First-principles data

When Ge1 Ru2 Si1 Y2 (Pmn21, no. 31) (+1% uniaxial strain along [100]) is calculated with PET-OMat-S (machine-learned potential), the volume is 19 Å³ per atom. When 2H-molybdenum(IV) telluride (P63/mmc, no. 194) is calculated with rev-vdW-DF2, the ΔH_f is -0.3 eV/atom. In the lab, MoTe2 (P21/m) shows a formation enthalpy of -84 kJ/mol (powder, 298.15 K, quoted from O'Hare and Hope). We ran PBE+U on Ba1 O6 Pb1 Zr2 (P4/mmm, no. 123) (remark: doubtful) and found that its electron effective mass is 0.92 m0. When Ag3 As1 Se3 (R3c, no. 161) is calculated with PBE0, the computed minimum direct band gap is 2.436 eV. We ran SevenNet-0+D3(BJ) (machine-learned potential) on theta-aluminum(III) oxide (C2/m, no. 12) (-2% biaxial strain in the (001) plane) and found that its volume is 9 Å³ per atom. Experiment gives unstrained Al2O3 (C2/m) a volume of 9.37 Å³/atom (diffraction). When Al6 Ni5 Pd1 (C2/m, no. 12) (+0.75% biaxial strain in the (010) plane) is calculated with LDA, the average DOS within approximately ±0.4 eV of the Fermi level is 0.406 states/eV per atom. We ran PBEsol on Cu2 Na1 (Fd-3m, no. 227) and found that its theoretical density is 5.536 g/cc, its average nearest-neighbor distance is 2.660 angstrom, its unit-cell parameter a is 7.115 angstrom and its Cu-site bond length averaged over the 6 nearest neighbours is 2.515 angstrom. We ran PBEsol on Co2 Nb1 Pt1 (P4/mmm, no. 123) (+1% uniaxial strain along [110]) and found that its strain averaged over the two transverse directions is -0.280 %. We ran PET-OMAD-S (machine-learned potential) on N3 P1 Pt1 (Amm2, no. 38) and found that its ΔH_f is 0.2 eV/atom. We ran PBE on Li3As (P63/mmc) and found that its ΔH_f is -0.7 eV/atom. Experiment gives it a formation enthalpy of -0.881 eV/atom. We ran PBEsol on Fe1 Ge1 Pt1 Si1 (P21, no. 4) (remark: doubtful) and found that its ΔH_f is -0.3 eV/atom. When Co2 Ir1 (P-3m1, no. 164) is calculated with SevenNet-l3i5 (machine-learned potential), the C44 is 109.0 GPa, the Poisson's ratio (Voigt–Reuss–Hill average) is 0.318, the speed of sound (longitudinal, polycrystalline) is 5.492 km s⁻¹, the transverse acoustic velocity v_T in polycrystalline form is 2.840 km s⁻¹ and the Debye temperature from elastic constants is 409.1 K. We ran PET-OMat-S (machine-learned potential) on O4 Ti1 V1 (I-4m2, no. 119) and found that its C11 is 105.0 GPa, its C12 is 334.4 GPa, its C13 is 128.5 GPa, its C33 is 188.7 GPa and its C44 is 44.02 GPa. We ran r2SCAN on C1 Ge1 S1 Zn1 (Pmm2, no. 25) and found that its lowest ω_opt(Γ) (< 0 if imaginary) is 135.6 cm-1. When InAl2AsBi2 (Cm) (on the lattice of InAl2AsSb2) is calculated with r2SCAN (remark: doubtful: the gap is so narrow that the bands may be crossed or inverted), the computed E_gap is 0.1 eV. We ran LDA on a sheet of InS (-1% biaxial strain in its plane) and found that its electron affinity χ is 4.0 eV. We ran PBEsol on Ge1 O8 Si2 Sn1 (Imm2, no. 44) (at 15 GPa) and found that its maximum first-shell bond length around oxygen is 1.988 angstrom and its change in cell volume is -5.374 %. When Mg5 Se6 Zn1 (P4/mmm, no. 123) is calculated with MACE-MPA-0 (machine-learned potential), the ΔH_f is -1.1 eV/atom. When Hf3 S8 Zr1 (I-42m, no. 121) is calculated with SevenNet-l3i5 (machine-learned potential), the volume is 21 Å³ per atom. We ran PBEsol on Mo1 O9 W2 (P-3m1, no. 164) and found that its ΔH_f is -2.1 eV/atom. We ran LDA on Ge1 Pt8 Si7 (Pm, no. 6) (remark: doubtful: it includes the strain energy of another functional's geometry) and found that its ΔH_f is -0.7 eV/atom. When Cr2 Se1 Te1 (Amm2, no. 38) (-1.5% biaxial strain in the (100) plane) is calculated with PBEsol, the average DOS within approximately ±0.4 eV of the Fermi level is 0.694 states/eV per atom, the maximum site-projected spin moment is 3.097 μB, the elastic strain energy is 2.017 meV/atom and the average in-plane stress (tensile positive) is -1.052 GPa. When MgZnO2 (R-3m) (-3% biaxial strain in the (0001) plane) is calculated with SevenNet-0 (machine-learned potential), the elastic strain energy is 18.00 meV/atom and the average in-plane stress (tensile positive) is -10.17 GPa. We ran HSE06 on Hf1 O8 Zr3 (P-4m2, no. 115) (-2.4% biaxial strain in the (001) plane) and found that its computed E_gap is 6.0 eV. We ran optB88-vdW on F2 I2 Li1 Y1 (R3m, no. 160) and found that its directional harmonic mean hole mass ⟨1/m_h*⟩⁻¹ is 0.778 m0. When Cd2 Mo1 O8 W1 (P2, no. 3) (+2.4% uniaxial strain along [001], other dimensions held) is calculated with PBEsol (remark: doubtful), the directional harmonic mean hole mass ⟨1/m_h*⟩⁻¹ is 1.713 m0 and the elastic strain energy is 3.799 meV/atom. We ran PBEsol on Au3 Co3 Sn2 (R-3m, no. 166) (remark: doubtful) and found that its lattice parameter c is 27.19 angstrom. We ran optB88-vdW on Mo2 S3 Se3 V1 (P3m1, no. 156) (on the lattice of NbMo2S3Se3) and found that its average DOS within approximately ±0.2 eV of the Fermi level is 0.186 states/eV per atom, its spin polarization near the Fermi level is -53.94 % and its maximum site-projected spin moment is 0.861 μB. We ran PBEsol on GaScO3 (Cm) and found that its mean first-shell distance at the Sc site is 2.043 angstrom. When B1 C1 Ta4 (I422, no. 97) is calculated with PET-OMAD-S (machine-learned potential), the volume is 13 Å³ per atom. We ran vdW-DF-cx on Al1 N4 Sc1 Y2 (Cmmm, no. 65) and found that its lowest ω_opt(Γ) (< 0 if imaginary) is -206.2 cm-1. When Fe5Ni (P-3m1) is calculated with PBEsol, the computed E_gap is 0.0 eV.